Formula  Symmetry  Case  Functional  Volume [Å³ per atom]  measured
B2CoNi  #59  -  r²SCAN  7.8  -
Cs2CdTe2  Ibam  no spin  GGA-PBE  47.5  -
F6KMoRb2  #225  -  GGA-PBE  19.6  volume 17.69 Å³/atom (diffraction)
Cs2IrNiO6  #164  -  r²SCAN  17.6  -